Computed values

crystal	space group	case	method	result	experiment
Mg3CdZn4O8	Pm	-1.5% biaxial strain in the (001) plane	MACE-MPA-0+D3(BJ) (machine-learned potential)	V/N 12 Å³/atom	-
ZrTeO4	Cmmm	-	LDA (VWN)	computed band gap 1.2 eV	-
AlCl3 (aluminium trichloride)	-	two-dimensional structure	PET-MAD-S 1.6+D3(BJ) (machine-learned potential)	lowest Γ-point phonon frequency excluding acoustic modes (imaginary reported as negative) 117.0 cm^-1	-
Sn2SSe	P4/mmm	-	GGA-PBE	elastic tensor component C44 18.90 GPa	-
PbFeZr2O6	P4/mmm	-	LDA	electronic density of states near the Fermi level (within about 0.2 eV) 0.521 states/eV per atom; spin polarization near E_F -100 %; largest on-site spin moment 3.538 μ_B	-
RuRh	C2/m	-	GGA-PBEsol	electronic density of states near the Fermi level (within about 0.2 eV) 1.174 states/eV per atom; Fermi-surface average of v_F 4.988 10⁵ m/s	-
GaBP2	P3m1	+1.6% biaxial strain in the (0001) plane, other dimensions held	PET-OMat-S (machine-learned potential)	lowest Γ-point phonon frequency excluding acoustic modes (imaginary reported as negative) 120.9 cm^-1	-
Sc2InGaS6	P-6m2	-	HSE06	computed band gap 1.2 eV	-
Ba2SrO3	P-3m1	at 2 GPa	PW91	V/N 20 Å³/atom	-
Sc2GaAlN4	Imm2	+1.5% uniaxial strain along [010]	PBE0	computed band gap 2.6 eV	-
PtAu	R-3m	-	LDA	bulk elastic modulus 249 GPa	-
alpha-tin(II) oxide	-	+0.8% biaxial strain in the (100) plane	LDA	V/N 17 Å³/atom	unstrained SnO (P4/nmm): volume = 17.48 Å³/atom (diffraction)
ThCoAl4	Cmcm	-	GGA-PBEsol	elastic Debye temperature θ_D 413.6 K	-
AuCd	P63/mmc	-	GGA-PBEsol	ρ 11.84 g/cm³; average distance from each atom to its closest neighbor 2.765 Å; unit-cell parameter a 4.308 Å; c-axis length 5.400 Å; ⟨d⟩ from the Cd site to its 6 NNs 2.830 Å	AuCd (trigonal, P31m): density = 14.02 g/cm³ (298 K, X-ray density, X-ray diffraction)
YGa3	Pm-3m	on the lattice of YAl3	PET-OMat-S (machine-learned potential)	polycrystalline longitudinal elastic wave velocity v_l 4.172 km s⁻¹; S-wave velocity of the polycrystalline material 2.333 km s⁻¹; elastic Debye temperature θ_D 287.8 K	-
monoclinic hafnium(IV) oxide	P21/c	-1.5% biaxial strain in the (001) plane	GGA-PBE	unit-cell parameter a 5.063 Å; b 5.112 Å; c-axis length 5.392 Å; ρ 10.15 g/cm³; average distance from each atom to its closest neighbor 2.058 Å; minimum first-shell distance around Hf 2.022 Å	HfO2 (P21/c): a = 5.116, b = 5.172, c = 5.295 Å (on the paper's own axes); unstrained HfO2 (monoclinic, baddeleyite type, P21/c): density = 10.108 g/cm³ (298 K, X-ray density)